Calculations on rock salt BrNa (Fm-3m) (at the r2SCAN+rVV10 geometry) with RPA (remark: on PBEsol's orbitals, and not r²SCAN's) yield a B0 of 22 GPa. Experimentally, BrNa (Fm-3m) has a bulk modulus of 19.9 GPa (rocksalt, 293 K).
Calculations on AgCd2GaS4 (Pmn21) with HSE06 yield an average volume per atom of 23.7 Å³ per atom. Experimentally, it has a volume of 23.30 Å³/atom (293 K, diffraction).